Simulation summary

Mg1 O3 Zn2 in I-4m2
functional: GGA-PBEsol
bulk elastic modulus: 137 GPa

zircon-type YAsO4
functional: PET-OMAD-S (machine-learned potential)
bulk elastic modulus: 133 GPa
experimental value: bulk modulus 142 GPa (zircon, powder, 300 K, high-pressure XRD)

rocksalt AgCl in Fm-3m, under 2 GPa pressure
functional: GGA-PBEsol
bulk elastic modulus: 67 GPa
experimental value: AgCl (Fm-3m) at ambient pressure: bulk modulus 44.2 GPa (single crystal, 298 K, from single-crystal elastic constants)

Al1 Cu2 In1 O4 in R-3m
functional: GGA-PBEsol
bulk elastic modulus: 152 GPa

zinc-blende AlP in F-43m
functional: LDA
bulk elastic modulus: 90 GPa
experimental value: bulk modulus 95 GPa

AuCu3-type LaPd3
functional: GGA-PBEsol
bulk elastic modulus: 132 GPa

Fe2 Si2 Zr1 in I4/mmm
functional: PET-OMAD-S (machine-learned potential)
bulk elastic modulus: 182 GPa

hexagonal MoP
functional: GGA-PBEsol
bulk elastic modulus: 238 GPa
experimental value: bulk modulus 213 GPa (WC-type hexagonal, powder, 300 K, high-pressure synchrotron XRD)

Ga1 Pt3 in I4/mcm
functional: PET-OMAD-S (machine-learned potential)
bulk elastic modulus: 222 GPa

S1 Se1 Zn2 in P-4m2
functional: GGA-PBEsol
bulk elastic modulus: 72 GPa

In1 N3 Sc2 in I4/mmm
functional: GGA-PBEsol
bulk elastic modulus: 199 GPa

B2 CaPd
functional: PET-OMAD-S (machine-learned potential)
bulk elastic modulus: 60 GPa

Ag1 In2 Li1 Te4 in I-4
functional: LDA
bulk elastic modulus: 38 GPa

CuY in Pm-3m
functional: GGA-PBEsol
bulk elastic modulus: 80 GPa
experimental value: bulk modulus 70.1 GPa (single crystal, from measured single-crystal elastic constants)

C1 N2 Nb1 Ti2 in I4mm
functional: SevenNet-l3i5 (machine-learned potential)
bulk elastic modulus: 265 GPa

rock-salt SrO in Fm-3m, at 12 GPa
functional: PET-OMAD-S (machine-learned potential)
bulk elastic modulus: 130 GPa
experimental value: SrO (Fm-3m) at ambient pressure: bulk modulus 91.3 GPa (powder)